Calculations on delafossite silver aluminum oxide in R-3m (non-spin-polarized) with r²SCAN yield an average volume per atom of 11 Å³/atom. In the lab, AgAlO2 (P63/mmc) shows a volume of 11.09 Å³/atom (diffraction).